First-principles data

## rock-salt silver chloride
PBE+D3 results
longitudinal acoustic velocity (vL): 3.27 km s⁻¹
S-wave velocity VS: 1.17 km s⁻¹
θD: 140 K
experimental value: longitudinal speed of sound 3.114 km/s (rock salt, 295 K, Hill average of single-crystal elastic constants, ultrasonic pulse), transverse speed of sound 1.206 km/s (rock salt, 300 K, Hill average of single-crystal constants, ultrasonic pulse), Debye temperature 183 K

## fcc Ca (Fm-3m)
optB86b-vdW results
longitudinal acoustic velocity (vL): 4.10 km s⁻¹
S-wave velocity VS: 2.16 km s⁻¹
θD: 205 K
experimental value: longitudinal speed of sound 4.39 km/s, transverse speed of sound 2210 m/s (α (Cu type, fcc)), Debye temperature 230 K (fcc, 298 K, calorimetric)

## alunite (KAl3(SO4)2(OH)6)
DFT (LDA) results
longitudinal acoustic velocity (vL): 7.34 km s⁻¹
S-wave velocity VS: 4.51 km s⁻¹
θD: 708 K

## rhombohedral antimony
optB88-vdW results
longitudinal acoustic velocity (vL): 3.27 km s⁻¹
S-wave velocity VS: 1.95 km s⁻¹
θD: 192 K
experimental value: longitudinal speed of sound 3140 m/s (rhombohedral, 293 K), transverse speed of sound 1800 m/s (α-As type), Debye temperature 211 K (rhombohedral)

## YAG (Y3Al5O12) (Ia-3d)
DFT-PBE results
longitudinal acoustic velocity (vL): 8.28 km s⁻¹
S-wave velocity VS: 4.80 km s⁻¹
θD: 711 K
experimental value: longitudinal speed of sound 8.56 km/s (garnet), transverse speed of sound 4.95 km/s, Debye temperature 754 K (cubic, single crystal)

## bcc Fe (Im-3m)
revPBE+D3 results
longitudinal acoustic velocity (vL): 6.42 km s⁻¹
S-wave velocity VS: 3.47 km s⁻¹
θD: 515 K
experimental value: longitudinal speed of sound 5960 m/s (298 K, Armco iron), transverse speed of sound 3240 m/s (298 K, Armco iron), Debye temperature 470 K (α, bulk)

## magnetite (iron(II,III) oxide) (Fd-3m)
RPBE results
longitudinal acoustic velocity (vL): 6.65 km s⁻¹
S-wave velocity VS: 3.16 km s⁻¹
θD: 477 K
experimental value: longitudinal speed of sound 7.4 km/s (magnetite), transverse speed of sound 3407 m/s (magnetite, inverse spinel, single crystal, isotropic aggregate average from single-crystal constants, GHz ultrasonic interferometry), Debye temperature 548 K (298 K, IR absorption)

## spinel cadmium chromium selenide (Fd-3m)
r2SCAN+rVV10 results
longitudinal acoustic velocity (vL): 4.46 km s⁻¹
S-wave velocity VS: 2.19 km s⁻¹
θD: 259 K
experimental value: Debye temperature 360 K (spinel, 90 K)

## monoclinic Cu2GeS3 (Cc)
vdW-DF3-opt2 results
longitudinal acoustic velocity (vL): 5.23 km s⁻¹
S-wave velocity VS: 2.72 km s⁻¹
θD: 339 K
experimental value: longitudinal speed of sound 5.66 km/s (298 K, ultrasonic), Debye temperature 254 K (300 K)

## chalcopyrite silver gallium sulfide (I-42d)
r2SCAN+rVV10 results
longitudinal acoustic velocity (vL): 4.51 km s⁻¹
S-wave velocity VS: 1.96 km s⁻¹
θD: 236 K
experimental value: Debye temperature 255 K (T -> 0 K)

## diamond-cubic Ge (Fd-3m)
r2SCAN+D4 results
longitudinal acoustic velocity (vL): 5.26 km s⁻¹
S-wave velocity VS: 3.24 km s⁻¹
θD: 374 K
experimental value: longitudinal speed of sound 5.32 km/s, transverse speed of sound 3.207 km/s (cubic, 0 K), Debye temperature 374 K

## NaCl-type lanthanum nitride
r2SCAN+D3 results
longitudinal acoustic velocity (vL): 5.82 km s⁻¹
S-wave velocity VS: 3.27 km s⁻¹
θD: 410 K
experimental value: Debye temperature 300 K (B1, calorimetric, computed per mole of metal atoms, not per mole of all atoms, low-temperature specific heat)

## α-bismuth oxide
RPBE results
longitudinal acoustic velocity (vL): 2.37 km s⁻¹
S-wave velocity VS: 1.51 km s⁻¹
θD: 177 K
experimental value: Debye temperature 316 K (α)

## CsCl-type TlBr (Pm-3m)
rev-vdW-DF2 results
longitudinal acoustic velocity (vL): 2.27 km s⁻¹
S-wave velocity VS: 1.20 km s⁻¹
θD: 126 K
experimental value: longitudinal speed of sound 2.13 km/s (298 K), transverse speed of sound 1.096 km/s (CsCl type, single crystal, 298 K, Hill average of single-crystal constants, ultrasonic pulse), Debye temperature 116 K (cubic, single crystal)

## skutterudite cobalt triantimonide
r2SCAN+rVV10 results
longitudinal acoustic velocity (vL): 4.92 km s⁻¹
S-wave velocity VS: 2.96 km s⁻¹
θD: 342 K
experimental value: longitudinal speed of sound 4.65 km/s (skutterudite, 298 K, 95% dense), transverse speed of sound 2.83 km/s (skutterudite, 298 K, 99% dense), Debye temperature 307 K (from the speed of sound)

## yttrium barium copper oxide (Pmmm)
LAK results
longitudinal acoustic velocity (vL): 5.63 km s⁻¹
S-wave velocity VS: 3.12 km s⁻¹
θD: 425 K
experimental value: longitudinal speed of sound 4.2 km/s (ceramic, 300 K), transverse speed of sound 2.6 km/s (ceramic, 300 K), Debye temperature 380 K (p-type)

## diamond cubic silicon
BLYP results
longitudinal acoustic velocity (vL): 8.60 km s⁻¹
S-wave velocity VS: 5.38 km s⁻¹
θD: 635 K
experimental value: longitudinal speed of sound 8.929 km/s (298 K, quasi-isotropic), transverse speed of sound 5420 m/s (average value), Debye temperature 645 K (diamond, 300 K)

## lithium fluoride (Fm-3m)
vdW-DF-cx results
longitudinal acoustic velocity (vL): 7.30 km s⁻¹
S-wave velocity VS: 4.50 km s⁻¹
θD: 728 K
experimental value: longitudinal speed of sound 7.323 km/s (isotropic speed), transverse speed of sound 4.308 km/s (rock salt, 298 K, adiabatic, Hill average from single-crystal constants, ultrasonic pulse), Debye temperature 722 K (single crystal)

## chalcopyrite zinc tin arsenide (I-42d)
LAK results
longitudinal acoustic velocity (vL): 4.49 km s⁻¹
S-wave velocity VS: 2.63 km s⁻¹
θD: 288 K
experimental value: transverse speed of sound 2.49 km/s, Debye temperature 271 K (from data near 4 K, thermal conductivity)

## hexagonal close-packed technetium
r2SCAN+rVV10 results
longitudinal acoustic velocity (vL): 6.64 km s⁻¹
S-wave velocity VS: 3.43 km s⁻¹
θD: 472 K
experimental value: longitudinal speed of sound 6220 m/s (hcp, polycrystal, 298 K), transverse speed of sound 3270 m/s (hcp, polycrystal, 298 K), Debye temperature 411 K (A3)

## rhombohedral samarium
BEEF-vdW results
longitudinal acoustic velocity (vL): 3.06 km s⁻¹
S-wave velocity VS: 1.77 km s⁻¹
θD: 180 K
experimental value: longitudinal speed of sound 2.875 km/s (293 K), transverse speed of sound 1.64 km/s, Debye temperature 169 K (low-temperature limit)

## rock-salt KBr (Fm-3m)
vdW-DF3-opt2 results
longitudinal acoustic velocity (vL): 3.20 km s⁻¹
S-wave velocity VS: 1.78 km s⁻¹
θD: 172 K
experimental value: longitudinal speed of sound 3.08 km/s (298 K), transverse speed of sound 1.696 km/s (rock salt, single crystal, 300 K, Hill average of single-crystal constants, ultrasonic pulse), Debye temperature 174 K (calorimetric, limit T to 0 K)

## Li2Pd3B (P4_332)
rev-vdW-DF2 results
longitudinal acoustic velocity (vL): 4.75 km s⁻¹
S-wave velocity VS: 2.07 km s⁻¹
θD: 292 K
experimental value: Debye temperature 230 K (polycrystal, calorimetric, normal-state specific heat below 3 K)

## PtHg2 (P4/mmm)
rVV10 results
longitudinal acoustic velocity (vL): 2.85 km s⁻¹
S-wave velocity VS: 1.28 km s⁻¹
θD: 145 K
experimental value: Debye temperature 167 K (tetragonal, 199Hg Mössbauer recoil-free fraction)